Computed values

DFT (r2SCAN) run on beta-Sn3N4 (P63/m), (0001) surface, 3.4 Å film finished: ionization potential = 6.28 eV [measured: Sn3N4 (Fd-3m): ionisation energy 5.9 eV (film)]
HSE06@PBE run on GeSiO₄ (Cmmm), (010) slab, film thickness 6.1 Å finished: calculated band gap = 4.37 eV